anatase TiO2 (space group I41/amd), -2% biaxial strain in the (100) plane by SevenNet-l3i5 (machine-learned potential) (remark: without LO-TO splitting) -> highest optical phonon frequency at Γ 606 cm⁻¹; vs experiment: unstrained TiO2 (anatase, I41/amd): highest zone-centre phonon 639 cm⁻¹ (powder, Raman)
stannite Cu2MnSnS4 (space group I-42m), +0.75% biaxial strain in the (001) plane by PBEsol -> volume per atom 19.7 Å³/atom
Zr3TaC4 (space group No. 221) by PET-OMat-S (machine-learned potential) -> volume per atom 12.5 Å³/atom
In2AlGaO6 (space group R3) by PBE -> volume per atom 11.0 Å³/atom
ZnSnN2 (space group No. 160) by PBE (remark: doubtful: it includes the strain energy of another functional's geometry) -> E_form 0.19 eV per atom
Hf3N2 (space group No. 160), (10-10)-plane biaxial strain: +1.6%, cell clamped out of plane by PBE -> mean NN distance 2.259 Å, shortest center-to-vertex distance in the N coordination polyhedron 2.236 Å, maximum first-shell bond length around nitrogen 2.351 Å
InAlNAs (space group No. 160) by WC -> DOS within ~0.2 eV of E_F 0.097 states/eV per atom
Ag2HfMoF12 (space group No. 65), pressure: 1.5 GPa by r²SCAN (remark: doubtful: the gap is so narrow that the bands may be crossed or inverted) -> calculated energy band gap 0.02 eV
ordered Sn0.5Si0.5O2 (space group No. 109) by PBE (remark: doubtful) -> lowest optical-branch frequency at the BZ center (negative for an imaginary mode) -146.0 cm⁻¹
AgMn3Fe2O8 (space group No. 160), pressure: 3 GPa by r²SCAN -> net magnetic moment μ 1.14 Bohr magnetons per atom
Pr3InN (space group No. 221) by PBEsol -> unit cell dimension a 4.851 Å, mass per unit volume 8.023 g/cm^3, mean NN distance 2.626 Å, shortest center-to-vertex distance in the Pr coordination polyhedron 2.426 Å, maximum first-shell bond length around praseodymium 2.426 Å; vs experiment: a = 5.01 Å (cubic)
ordered In0.5Ga0.5Sb (space group No. 156) by PET-OMat-S (machine-learned potential) -> shear modulus (VRH average) 20.87 GPa, Hill Young's modulus E_H 53.10 GPa, elastic tensor component C11 68.27 GPa, elastic tensor component C12 27.69 GPa, elastic tensor component C13 19.12 GPa, elastic tensor component C33 80.81 GPa
4H-SiC (space group No. 186), (0001) in-plane biaxial strain of +2.4% by PBEsol+D3(BJ) -> calculated direct gap E_g,dir 3.154 eV; vs experiment: unstrained SiC (cubic, F-43m): smallest direct gap 6.0 eV (300 K)
CoNiSi2 (space group No. 123), (100)-plane biaxial strain: -3.6%, cell clamped out of plane by GFN1-xTB (tight binding) -> total energy per atom referenced to zero strain 28.49 meV per atom, average in-plane stress (tensile positive) -12.44 GPa
TlCrVO4 (space group Pmmn) by PBE+U -> volume per atom 14.8 Å³/atom
CuAu-I ordered InGaAs2 (space group P-4m2), +0.75% biaxial strain in the (001) plane by HSE06 -> calculated direct gap E_g,dir 0.361 eV; vs experiment: Ga0.5In0.5As (alloy, F-43m): band gap 0.72 eV (polycrystal, 300 K, direct, n = 5e16 to 2.5e18 cm-3, photoconductivity)